Computed values

tetragonal Rb₂CdF₂Br₂ (I4/mmm)
functional: r2SCAN+D3(BJ)
remark: without LO-TO splitting
top optical phonon: 282 cm-1

orthorhombic InGaAlP₃ (Pmm2), at the lattice parameters of InGaAlAs₃
functional: HSE06 hybrid DFT
theoretical smallest direct gap: 1.690 eV

Al4P2AsSb (Amm2)
functional: rSCAN
hole mass (harmonic mean over directions): 0.273 m_e

tetragonal TiTaHfAl₅ (P4/mmm)
functional: PET-OMat-S (machine-learned potential)
remark: without LO-TO splitting
top optical phonon: 305 cm-1

orthorhombic RhAu (Fddd)
functional: optB86b-vdW
density of states within about 0.4 eV of the Fermi level: 1.282 states/eV per atom
spin polarisation near the Fermi level: -5.70 %
largest spin moment on one atom: 0.697 μB

trigonal SrPbCu₂O₂Se₂ (P3m1)
functional: rVV10
theoretical band gap: 0.0 eV

tetragonal ZnInAl (P4/nmm)
functional: HSE06 hybrid DFT
volume: 20 Å³/atom

trigonal ScAlWO₆ (P312)
functional: DFT (PBEsol)
hole mass (harmonic mean over directions): 1.715 m_e
shear modulus (Hill average): 91.18 GPa
Young's modulus (Hill average): 234.7 GPa
elastic constant C11: 353.6 GPa
elastic constant C12: 150.1 GPa

MgPt6Zn (Fm-3m)
functional: DFT (PBEsol)
longitudinal speed of sound in a polycrystal: 4.430 km/s
transverse speed of sound in a polycrystal: 2.244 km/s
elastic Debye temperature: 305.4 K

Li2PbGeCl6 (R3)
functional: HISS
elastic constant C13: 5.20 GPa
elastic constant C33: 19.40 GPa
elastic constant C44: 5.48 GPa
Poisson's ratio (Hill average): 0.290
longitudinal speed of sound in a polycrystal: 2.556 km/s
transverse speed of sound in a polycrystal: 1.391 km/s

tetragonal CuSc₃P₂Te₂ (P4̄m2)
functional: r2SCAN meta-GGA
volume: 26 Å³/atom

cubic ZnSe, +0.75% axial strain in the [110] direction
functional: DFT (PBEsol)
remark: doubtful
mean electronic relative permittivity: 7.448
long-wavelength refractive index (mean over directions): 2.729
observed: unstrained ZnSe (F-43m): refractive index 2.4 (at 2500 nm); unstrained ZnSe (cubic, F-43m): electronic permittivity 5.9

tetragonal AuSn₂In (I4/mmm)
functional: r2SCAN+D3(BJ)-ATM
volume: 24 Å³/atom

tetragonal CuAg₂Sn (I4/mmm)
functional: r2SCAN meta-GGA
energy of formation: 0.1 eV/atom

trigonal Zr₂S₃Te (P3m1), biaxial ε∥ = -1%, (0001) plane
functional: r2SCAN+rVV10
lattice constant a: 3.707 Å
lattice constant c: 12.32 Å
density: 4.600 g/cm³
mean distance to the nearest neighbour: 2.614 Å
shortest distance from S to its first shell of neighbours: 2.530 Å
longest distance from S to its first shell of neighbours: 2.577 Å

cubic BAs
functional: DFT (PBEsol)
mean lattice thermal conductivity at 300 K: 1226 W/(m K)
mean lattice thermal conductivity at 300 K with a single isotope of each element: 1411 W/(m K)
observed: thermal conductivity 11.4 W/(cm K) (zincblende)

tetragonal BeTe (P4₂/mnm), +2% uniaxial deformation along [110], cell otherwise fixed
functional: r2SCAN+D4
theoretical band gap: 2.3 eV
observed: unstrained BeTe (zincblende, F-43m): band gap 2.7 eV

trigonal Ta₂WNb₂C₅ (P3m1)
functional: optPBE-vdW
energy of formation: -0.2 eV/atom

BeGaAlSe4 (I-4)
functional: WC
lowest optical phonon at the zone centre (negative if imaginary): 90.28 cm⁻¹

CsRbK2Se2 (P4mm)
functional: r2SCAN meta-GGA
lowest optical phonon at the zone centre (negative if imaginary): 36.65 cm⁻¹
mean electronic relative permittivity: 3.423
long-wavelength refractive index (mean over directions): 1.850
birefringence (extraordinary less ordinary index): 0.033

Sc2HfS4 (Cmmm)
functional: MACE-MPA-0 (machine-learned potential)
remark: without LO-TO splitting
top optical phonon: 328 cm-1

orthorhombic Ag₄BrCl₃ (Amm2)
functional: DFT (PBEsol)
energy of formation: -0.4 eV/atom

YNiGe2 (Amm2)
functional: PET-OMat-S (machine-learned potential)
volume: 20 Å³/atom

tetragonal CuAlI₄ (I4̄)
functional: r2SCAN meta-GGA
highest zone-centre vibration of the computed cell: 341.0 cm⁻¹